Q: What does HSE06 give for a (11$\bar{2}$0)-oriented In$_2$GeSTe$_2$ surface (P3m1) (film thickness 6.2 Å)?
A: The calculated lowest direct bandgap is 0.392 eV.

Q: What does HSE06+D3(BJ) give for a 2D form of BaBi$_2$O$_4$ (C2/m) (2-layer)?
A: The calculated lowest direct bandgap is 3.852 eV.

Task: estimate the LDA result for a (11$\bar{2}$0)-oriented Mg$_2$CdHgSe$_4$ surface (P3m1) (film thickness 10.7 Å).
Answer: calculated lowest direct bandgap 1.249 eV

Q: What does r2SCAN+SOC give for a (010)-oriented BaCaSn surface (Pnma) (film thickness 7.9 Å)?
A: The calculated lowest direct bandgap is 0.267 eV.

Task: estimate the HSE06 result for ScAgTe2O8 (Cmmm).
Answer: calculated lowest direct bandgap 0.841 eV

Q: What does AM05 give for a (11$\bar{2}$0)-oriented ZrPd$_2$O$_6$ surface (P$\bar{3}$1m) (film thickness 10.2 Å)?
A: The calculated lowest direct bandgap is 0.240 eV.

Task: estimate the r2SCAN result for Pb4SnS5 (I4/m).
Answer: calculated lowest direct bandgap 0.359 eV

Q: What does r2SCAN give for a (100)-oriented Cs$_2$PbCl$_2$At$_2$ surface (I4/mmm) (film thickness 5.7 Å)?
A: The calculated lowest direct bandgap is 3.338 eV.

Task: estimate the HSE06+D3 result for a two-dimensional crystal of rhombohedral SiSbTe3 (R-3) (1 layer).
Answer: calculated lowest direct bandgap 1.870 eV
When bulk SiSbTe3 (R-3) is measured, the band gap is 0.6 eV (powder, optical absorption edge).

Task: estimate the HSE06 result for a (100)-oriented Ca$_2$MgAsSb surface (Cmc2$_1$) (film thickness 4.4 Å).
Answer: calculated lowest direct bandgap 1.020 eV

Q: What does vdW-DF3-opt1 give for ordered Mg$_{0.5}$Cd$_{0.5}$Te (Pmn2$_1$)?
A: The calculated lowest direct bandgap is 1.340 eV.

Q: What does HISS give for a (010)-oriented SrHOBr surface (C2/m) (film thickness 6.4 Å)?
A: The calculated lowest direct bandgap is 5.940 eV.

Q: What does HISS give for SrTiF$_6$ (R$\bar{3}$m)?
A: The calculated lowest direct bandgap is 7.835 eV and the hole conductivity effective mass (directional harmonic mean) is 2.655 mₑ.

Task: estimate the MVS result for Mg$_2$ZnTe$_3$ (Cc).
Answer: calculated lowest direct bandgap 3.513 eV

Q: What does HSE06 give for a (110)-oriented SrTcO$_3$ surface (C2/m) (film thickness 10.4 Å)?
A: The calculated lowest direct bandgap is 1.897 eV.

Q: What does LDA give for a (001)-oriented In$_2$HfCl$_2$Br$_4$ surface (C2/m) (film thickness 11.9 Å)?
A: The calculated lowest direct bandgap is 2.865 eV.